DFT results

La5Ga4SnSb10 in P1, no. 1
functional: r2SCAN+rVV10
volume: 28 Å³ per atom

Y2Mg3In in Fmmm
functional: DFT (r2SCAN)
volume: 26 Å³ per atom

La2ZnSn in P21/m
functional: DFT (r2SCAN)
volume: 30 Å³ per atom

Sr2ZnTiS5 in Cmc2_1, no. 36
functional: DFT (r2SCAN)
volume: 22 Å³ per atom

ordered BaZn2Sn1.5Ge0.5 in P-4m2, no. 115
functional: DFT (r2SCAN)
volume: 25 Å³ per atom

MgRhAgIn in F-43m
functional: DFT (r2SCAN)
volume: 17 Å³ per atom

ZnAl2B28 in P1, no. 1
functional: DFT (r2SCAN)
volume: 8 Å³ per atom

Rh4Cu15Au in P4/mmm, no. 123
functional: DFT (r2SCAN)
volume: 12 Å³ per atom

C4H12Cl4S2Zr in Cc, no. 9
functional: r2SCAN+rVV10
volume: 14 Å³ per atom
expt.: volume 14.42 Å³/atom (120 K, diffraction)

TaNb2VTe8 in R3m, no. 160
functional: r2SCAN+rVV10
volume: 27 Å³ per atom

MgPt2Zn2 in C2/m, no. 12
functional: DFT (r2SCAN)
volume: 15 Å³ per atom

melilite-type Ca2MgGe2O7
functional: DFT (r2SCAN)
volume: 14 Å³ per atom

Ni6AuZnN2 in Fm-3m, no. 225
functional: DFT (r2SCAN)
volume: 11 Å³ per atom

Li2Ba3UO6 in C2/m, no. 12
functional: r2SCAN+U
volume: 19 Å³ per atom

Cd3Mn2Te5 in I-4m2, no. 119
functional: r2SCAN+rVV10
volume: 33 Å³ per atom

Ca2RhTiO6 in P2_1/c, no. 14
functional: DFT (r2SCAN)
volume: 11 Å³ per atom

KIn3Cl4 in P2/c, no. 13
functional: r2SCAN+rVV10
volume: 29 Å³ per atom

Ca3Pd5Al2 in P4/mbm, no. 127
functional: DFT (r2SCAN)
volume: 19 Å³ per atom

Ta4Au2CN in P-3m1, no. 164
functional: DFT (r2SCAN)
volume: 15 Å³ per atom

Ni3GaTe2 in P6_3/mmc, no. 194
functional: r2SCAN+rVV10
volume: 18 Å³ per atom

CaCu5In7 in Imm2
functional: DFT (r2SCAN)
volume: 19 Å³ per atom

Ti2TaMn3 in P4/mmm, no. 123
functional: DFT (r2SCAN)
volume: 14 Å³ per atom

Rb3Pr2YSe6 in C2/m
functional: r2SCAN+rVV10
volume: 32 Å³ per atom

Sc2HBr3 in C2/m, no. 12
functional: r2SCAN+rVV10
volume: 23 Å³ per atom